DFT results

With PBE, we obtain for PrDyRh2 (Fm-3m) (remark: 4f levels left out) a calculated energy band gap of 0.0 eV. Calculations on LiGe<sub>2</sub>N<sub>3</sub> (Cmc2<sub>1</sub>, orthorhombic) with r2SCAN yield a density of 4.86 g/cc, a signed distance to the hull of all other phases (positive above) of -133 meV per atom and a cohesive energy E<sub>c</sub> of 4.40 eV atom⁻¹. Calculations on CsLaS2 (R-3m) with HSE06 yield a calculated energy band gap of 3.4 eV. Calculations on NaLaGe (P-62m) with r2SCAN yield a density of 4.87 g/cc, a cohesive energy E<sub>c</sub> of 3.55 eV atom⁻¹ and a total density of states (TDOS) at E<sub>F</sub> of 0.04 per eV per atom. Calculations on TlBiTe2 (R-3m) with HSE06 yield an enthalpy of formation of -0.3 eV atom⁻¹. With r2SCAN, of the electrons alone, at long wavelengths, we obtain for MgH<sub>2</sub>F<sub>4</sub> (P2<sub>1</sub>/c, monoclinic) a real part of the refractive index of 1.375 and an optical anisotropy Δn of 0.067. Calculations on AgTe3 (Im-3m) with r2SCAN yield a density of 7.13 g/cc, a signed distance to the hull of all other phases (positive above) of 28 meV per atom, a cohesive energy E<sub>c</sub> of 2.43 eV atom⁻¹ and a total density of states (TDOS) at E<sub>F</sub> of 0.63 per eV per atom. With r2SCAN, we obtain for NaScSe<sub>2</sub> (Fd-3m, cubic) an enthalpy of formation of -1.8 eV atom⁻¹. With r2SCAN, we obtain for Si<sub>2</sub>As<sub>2</sub>H (Pbam, orthorhombic) a magnetic moment per atom of 0.0 Bohr magnetons per atom. Calculations on Cs<sub>2</sub>Sb (I4/m, tetragonal) with r2SCAN+rVV10 yield a volume of 53 Å^3/atom. As measured, Cs2Sb (Pnma) has a volume of 46.27 Å³/atom (diffraction). With PBE, we obtain for YW<sub>2</sub>B<sub>2</sub> (C2/c, monoclinic) a density of 10.45 g/cc, a signed distance to the hull of all other phases (positive above) of 294 meV per atom, a cohesive energy E<sub>c</sub> of 6.78 eV atom⁻¹ and a total density of states (TDOS) at E<sub>F</sub> of 0.41 per eV per atom. Calculations on K2AgZnF6 (I4/m) with r2SCAN+rVV10 yield a density of 4.22 g/cc, a signed distance to the hull of all other phases (positive above) of 17 meV per atom and a cohesive energy E<sub>c</sub> of 3.66 eV atom⁻¹. With r2SCANh, we obtain for PbS (Pm-3m, cubic) an enthalpy of formation of -0.4 eV atom⁻¹. When PbS (Fm-3m) is measured, the formation enthalpy is -100 kJ/mol (298 K). Calculations on Ga2Se2S (Cc) with r2SCAN yield a volume of 24 Å^3/atom. Calculations on NaBeP (P6<sub>3</sub>/mmc, hexagonal) with DD-r2SCANH yield a calculated energy band gap of 2.5 eV. With the learned potential PET-OMATPES, at its own relaxed structure and not DFT's, we obtain for Co3BO5 (P21/m) an equilibrium volume predicted by a machine-learned interatomic potential of 9.25 Å^3/atom, a formation energy from a machine learning potential at its own optimized geometries of -1.538 eV atom⁻¹ and an energy relative to competing phases from a machine-learning potential at its own optimized geometries of 95 meV per atom. Experimentally, Co3BO5 (Pbam) has a volume of 9.47 Å³/atom (diffraction).